Task: estimate the MACE-MPA-0 (machine-learned potential) result for a neutral As antisite on the Nb site (As_Nb) in BaNbAs (P4/nmm) (pure-element reservoirs, 24-atom supercell).
Answer: formation enthalpy 0.5 eV

Task: estimate the DFT (PBEsol) result for neutral interstitial O (O_i) in Ca4MgAg3 (P4/mmm) (32-atom supercell).
Answer: DOS within ~0.4 eV of E_F 0.682 states/eV per atom

Task: estimate the DFT (r2SCAN) result for a neutral Ti-on-P antisite in TiPt5P (P4/mmm) (28-atom cell).
Answer: mean radial shift ⟨Δr⟩ of the defect's first neighbours (negative if inward) 0.065 Å and maximum atomic displacement in the host lattice 0.068 Å

Q: What does DFT (PBEsol) give for the Ba2CoN2(001) surface (I4/mmm) (19.0 Å thick film)?
A: The surface energy σ is 0.5 J m-2.

Q: What does PBEsol+DMFT give for RuCo2Cu4Au2 (Immm)?
A: The largest paramagnetic-state d-shell local moment at long times is 1.515 Bohr magnetons, the largest unscreened (instantaneous) d-shell local moment is 1.814 Bohr magnetons and the m*/m_band is 3.319.

Q: What does DFT (r2SCAN) give for CaPd2PAs (I4mm)?
A: The DOS within ~0.2 eV of E_F is 0.365 states/eV per atom.

Q: What does DFT (PBEsol) give for a neutral V-on-Ta antisite (site 2 of 3) in VTaC2 (P4mm) (48-atom cell, from the pure elements)?
A: The formation enthalpy is 0.3 eV.

Task: estimate the DFT (r2SCAN) result for Hf3Ta2NbC6 (Pmm2).
Answer: DOS within ~0.4 eV of E_F 0.244 states/eV per atom

Q: What does PBEsol+D3 give for Sb at the Sn position (Sb_Sn) in stannite-type Cu2HgSnTe4 (1 out of 4) (remark: doubtful: it includes the strain energy of another functional's geometry)?
A: The substitutional energy is 1.0 eV.

Task: estimate the DFT (PBEsol) result for TiMnFeAl (F-43m).
Answer: DOS within ~0.2 eV of E_F 0.945 states/eV per atom, avg. Fermi velocity v_F 1.726 10⁵ m/s, spin polarization near the Fermi level -92.82 %, VRH shear modulus G 95.71 GPa, polycrystalline Young's modulus (Hill) 245.6 GPa and elastic stiffness coefficient c11 281.0 GPa

Task: estimate the DFT-LDA result for a neutral Mg antisite on the Zn site (Mg_Zn) in Mg4Cu5Zn (P4/mmm) (pure-element reservoirs, 40-atom supercell) (remark: doubtful: it includes the strain energy of another functional's geometry).
Answer: formation enthalpy 0.1 eV

Task: estimate the DFT (PBEsol) result for a neutral P vacancy defect (Vac_P) (site 4 of 5) in In3Ga3P5As (P3m1) (pure-element reservoirs, 36-atom supercell).
Answer: formation enthalpy 2.3 eV

Task: estimate the r2SCAN+D3(BJ)+SOC result for Hf3S4Se2 (P31m).
Answer: orientationally averaged effective hole mass (harmonic average) 0.339 m0

Task: estimate the rVV10 result for InAlS2 (Pnma).
Answer: bulk modulus B 24 GPa

Q: What does MACE-MPA-0 (machine-learned potential) give for Pd5AgSn3 (P63/mcm)?
A: The mean atomic volume is 18 Å^3/atom.

Q: What does r2SCAN+rVV10 give for Pb at the In position (Pb_In) (10-fold site) in RhIn5 (I4/mcm) (1 out of 20)?
A: The substitutional energy is 0.6 eV.

Q: What does PET-MAD-S 1.6 (machine-learned potential) give for Ga at the Sb position (Ga_Sb) in Au3Sb2 (Ibam) (1 out of 12)?
A: The substitutional energy is -0.4 eV.

Task: estimate the DFT (PBEsol) result for Zn7S3Te2Se2 (Imm2).
Answer: orientationally averaged effective hole mass (harmonic average) 0.247 m0 and Zn7S3Te4–Zn7S3Se4 mixing energy (Imm2 endmembers as reference) 6.374 meV per atom

Q: What does BLYP give for the CaNbBi2O8(100) surface (Cmmm) (10.4 Å thick film)?
A: The work function Φ is 6.6 eV.

Task: estimate the SevenNet-0 (machine-learned potential) result for O at the S position (O_S) in a sheet of tin(IV) sulfide (1 out of 24).
Answer: substitutional energy -1.4 eV

Task: estimate the HSE03 result for TiTaPtAl3 (Amm2).
Answer: DOS within ~0.4 eV of E_F 0.360 states/eV per atom

Q: What does DFT (r2SCAN) give for CrIr2Zn (P4/mmm)?
A: The DOS within ~0.2 eV of E_F is 0.634 states/eV per atom and the avg. Fermi velocity v_F is 5.180 10⁵ m/s.

Q: What does DFT (r2SCAN) give for a neutral Na vacancy in NaTl3Br4 (Cmmm) (32-atom cell)?
A: The mean radial shift ⟨Δr⟩ of the defect's first neighbours (negative if inward) is 0.260 Å and the maximum atomic displacement in the host lattice is 0.313 Å.

Task: estimate the DFT (PBEsol) result for the (110) surface of TiRuCoGe (F-43m) (6.3 Å film).
Answer: magnetic moment per atom 0.0 μB per atom

As measured, CdBiS2Cl (Pnma) has a volume of 23.76 Å³/atom (293 K, diffraction).
Q: What does hybrid DFT (HSE06) give for CdBiS2Cl (C2/m)?
A: The mean atomic volume is 25 Å^3/atom.

Q: What does DFT (r2SCAN) give for the (11-20) surface of Ti2GaC (R-3m) (4.6 Å film)?
A: The surface energy σ is 2.5 J m-2.

Q: What does hybrid DFT (HSE06) give for P at the Si position (P_Si) (site 10 of 10) in SnSi10C (Pm) (1 out of 40)?
A: The theoretical electronic gap between occupied and empty levels is 0.000 eV.

Task: estimate the DFT (PBEsol) result for the U2Ir2In(100) surface (P4/mbm) (3.8 Å thick film).
Answer: work function Φ 3.3 eV

Task: estimate the r2SCAN+D3(BJ) result for W at the Si position (W_Si) (site 4 of 5) in 15R-carborundum (1 out of 35).
Answer: substitutional energy 4.7 eV

Task: estimate the AM05 result for Si at the P position (Si_P) (next to 4 Ga) in Ga4Al2N3P3 (P2) (1 out of 6) (remark: doubtful: it includes the strain energy of another functional's geometry).
Answer: substitutional energy 1.9 eV

Task: estimate the rMS-RPBEl result for I substituting for Se (next to 3 Ag, 1 Bi and 2 Sb) in Ag2BiSbSe4 (Imma) (1 in 16) (remark: doubtful: it includes the strain energy of another functional's geometry).
Answer: substitutional energy 0.8 eV

Task: estimate the PBEsol+D3 result for Sn3Si3N8 (Pm) (remark: doubtful: it includes the strain energy of another functional's geometry).
Answer: formation energy -0.4 eV atom⁻¹